{"compound": "Mn2AsPS6", "system": "two-dimensional structure", "method": "GGA-PBEsol", "remark": "doubtful: the gap is so narrow that the bands may be inverted", "electron effective mass [electron masses]": 2.16}
{"compound": "AlW3C2", "space_group": "P63/mmc, no. 194", "system": "In_Al, with 25% indium", "method": "r²SCAN", "density of states within about 0.4 eV of the Fermi level [states/eV per atom]": 0.587}
{"compound": "Ir3V", "space_group": "I4/mmm, no. 139", "system": "(100) surface, 3.8 Å thick film", "method": "r²SCAN", "remark": "doubtful: it includes the strain energy of another functional's geometry", "surface energy [J/m²]": 3.19}
{"compound": "Ge2N2O", "space_group": "Cmc21, no. 36", "system": "(010) surface, 11.6 Å thick film", "method": "GGA-PBEsol", "electron affinity [eV]": 4.78}
{"compound": "Bi2Sb2Te3Se3", "space_group": "Pm", "method": "PBE+D3(BJ)", "formation energy [eV per atom]": -0.24}
{"compound": "NiSi", "system": "film, in (001) orientation,, ~8 Å thick, outermost Si replaced by Al", "method": "revPBE", "work function [eV]": 3.92}
{"compound": "AlIn5As6", "space_group": "P1, no. 1", "system": "Mg_In (site 2 of 5), 1 out of 20", "method": "LDA", "remark": "doubtful: it includes the strain energy of another functional's geometry", "substitution energy [eV]": 0.04}
{"compound": "BiSbSe2Te", "space_group": "R3m", "system": "sheet, 1 layer", "method": "HSE06@PBE", "electron affinity [eV]": 4.47}
{"compound": "MgNaBO3", "space_group": "C2/c, no. 15", "system": "Si_B, 1 out of 6", "method": "PBE+D3", "remark": "doubtful: it includes the strain energy of another functional's geometry", "substitution energy [eV]": 1.76}
{"compound": "V2CoNiGe2", "space_group": "P-4m2", "method": "GGA-PBE", "volume [Å³ per atom]": 14.2}
{"compound": "TaTiGe2Si2", "space_group": "F222, no. 22", "system": "(110) surface, 8.5 Å thick film", "method": "GGA-PBEsol", "density of states within about 0.2 eV of the Fermi level [states/eV per atom]": 0.613}
{"compound": "MoWS2Se2", "space_group": "Pm, no. 6", "system": "P_S (site 2 of 4), with 12.5% phosphorus", "method": "r2SCAN+D3(BJ)", "calculated widest gap near the Fermi level [eV]": 0.343, "calculated gap between filled and empty levels [eV]": 0.000, "expt.": "MoWS2Se2 (alloy, P63/mmc): optical gap = 1.74 eV (nanostructure, UV-Vis absorbance)"}
{"compound": "GaTlSeTe", "space_group": "R3m, no. 160", "method": "MACE-MPA-0+D3(BJ) (machine-learned potential)", "volume [Å³ per atom]": 29.9}
{"compound": "beta-Si3N4", "space_group": "P63/m", "system": "neutral N vacancy (site 2 of 2), 28-atom cell", "method": "GGA-PBEsol", "remark": "doubtful", "net spin moment of the cell [μB]": 0.306, "largest spin moment on one atom [μB]": 0.043}
{"compound": "Zn2MgSe3", "space_group": "P3m1, no. 156", "system": "(11-20) surface, 8.1 Å thick film", "method": "r²SCAN", "surface energy [J/m²]": 0.44}
{"compound": "Ga2Al2GeO8", "space_group": "C2/m", "system": "(001) surface, 7.6 Å film", "method": "MACE-MPA-0 (machine-learned potential)", "surface energy [J/m²]": 1.02}
{"compound": "Mo2WZr3N6", "space_group": "R3, no. 146", "method": "GGA-PBE", "density of states within about 0.4 eV of the Fermi level [states/eV per atom]": 0.259}
{"compound": "WTaN2", "space_group": "Imm2, no. 44", "system": "(100) surface, 8.7 Å thick film", "method": "optB88-vdW", "remark": "doubtful: it includes the strain energy of another functional's geometry", "surface energy [J/m²]": 2.56}
{"compound": "WVTiN3", "space_group": "Amm2, no. 38", "system": "(010) surface, 5.7 Å thick film", "method": "GGA-PBE", "density of states within about 0.2 eV of the Fermi level [states/eV per atom]": 0.584}
{"compound": "Zr3HfS2Se4Te2", "system": "two-dimensional structure", "method": "PET-OMAD-S (machine-learned potential)", "energy of mixing from Hf2SSe2Te and Zr2SSe2Te as such sheets [meV/atom]": 0.329}
{"compound": "AlInP2", "space_group": "P3m1, no. 156", "system": "Si_Al, 1 out of 9", "method": "LDA", "remark": "doubtful: it includes the strain energy of another functional's geometry", "substitution energy [eV]": 1.78}
{"compound": "Al5PAs4", "space_group": "I-4, no. 82", "method": "GGA-PBEsol", "formation energy [eV per atom]": -0.46}
{"compound": "Ga3Al4P7", "space_group": "R3m", "system": "Cd substituting for Ga (site 3 of 3), 1 in 9", "method": "GGA-PBEsol", "substitution energy [eV]": 1.54}
{"compound": "GaN", "system": "two-dimensional structure", "method": "GGA-PBE", "highest zone-centre vibration of the computed cell [cm⁻¹]": 799.7}